compound & symmetry & system & observed & functional & volume per atom [Å³/atom] \\
\hline
monoclinic FrRbCuAgTe$_{2}$ & C2/m & - & - & r²SCAN+rVV10 & 34 \\
orthorhombic Si$_{2}$Ge$_{3}$C & Imm2 & - & - & GFN1-xTB (tight binding) & 19 \\
tetragonal Sc$_{3}$Ag$_{2}$Zn & P4/mmm & - & - & GGA-PBEsol & 19 \\
trigonal Zr$_{3}$SeTe$_{5}$ & P3m1 & under biaxial strain of +0.8% in the (0001) plane & - & rVV10 & 31 \\
Al2Ga2Sb3As & P3m1 & - & - & r²SCAN & 27 \\
KAlSi & P63/mmc & - & - & GGA-PBEsol & 28 \\
tetragonal Au$_{4}$In$_{3}$ & I4/mmm & - & - & PET-OMat-S (machine-learned potential) & 21 \\
InGaAlBAs2N2 & P1 & - & - & HISS & 16 \\
monoclinic K$_{2}$GeBr$_{4}$ & C2/m & under biaxial strain of +0.5% in the (001) plane & - & BEEF-vdW & 34 \\
Ca3BiBrCl2 & P4/mmm & - & - & r²SCAN & 32 \\
tetragonal Pd$_{8}$Te & I4/mmm & uniaxial [001] strain of +2% & - & GFN1-xTB (tight binding) & 16 \\
KSnF3 & P21/m & - & KSnF3 (P-1): volume = 19.00 Å³/atom (293 K, diffraction) & GGA-PBEsol & 20 \\